Within PET-OMat-S (machine-learned potential), AlPt$_{2}$Co in R3m (remark: without LO-TO splitting) is found to have a top optical phonon of 360 cm-1.
GaAlAs2 in P-4m2 (-4.5% biaxial strain in the (001) plane) was studied in HSE06@PBE, where its calculated band gap equals 1.6 eV.
Within bond-order (force field), Cd$_{3}$SeTe$_{2}$ in P3m1 (under uniaxial strain of -1.2% in the [0001] direction) (remark: without LO-TO splitting) is found to have a top optical phonon of 214 cm-1.
hcp Ni was studied in EAM (force field), where its volume equals 11 Å³/atom. In experiments on Ni (Fm-3m), the volume is 10.94 Å³/atom (293 K, diffraction).
Within PBE+D3(BJ), Na2SeO4 in Fddd (+2.4% uniaxial strain along [001]) is found to have a volume of 14 Å³/atom. Experiment gives unstrained Na2SeO4 (Fddd) a volume of 13.94 Å³/atom (diffraction).
Within PBEsol, L12 MnPt$_{3}$ (antiferromagnetic order between adjacent (111) planes) is found to have a net moment of 0.0 μB/atom. In experiments on MnPt3 (Cu3Au type, Pm-3m), the saturation moment per atom is 1.03 μB (77 K).
Within PBEsol, zinc blende HgSe in F-43m is found to have a density of 7.998 g/cm³, a mean distance to the nearest neighbour of 2.661 Å, a lattice constant a of 6.146 Å and a shortest distance from Hg to another atom of 2.661 Å. Measurements on it find a density of 8.25 g/cm³ (sphalerite) and a = 6.08 Å (zincblende).
A two-dimensional (2D) nanosheet of CdCl$_{2}$ was studied in SCAN, where its electron affinity equals 3.8 eV.
Within LDA, a sheet of TiReS4 is found to have a density of states within about 0.2 eV of the Fermi level of 0.313 states/eV per atom.
NbTaLi$_{2}$Se$_{6}$ in P4/m was studied in PET-OMat-S (machine-learned potential), where its energy of formation equals -0.6 eV/atom.
Within PBEsol, Au$_{2}$AgPt in P2/m is found to have a density of 17.74 g/cm³, a mean distance to the nearest neighbour of 2.808 Å, a lattice constant a of 5.010 Å, a lattice constant b of 2.821 Å, a lattice constant c of 13.84 Å and a β of the conventional cell of 90.55 °.
Within r²SCAN, rutile PtO$_{2}$ is found to have a density of states within about 0.2 eV of the Fermi level of 0.334 states/eV per atom.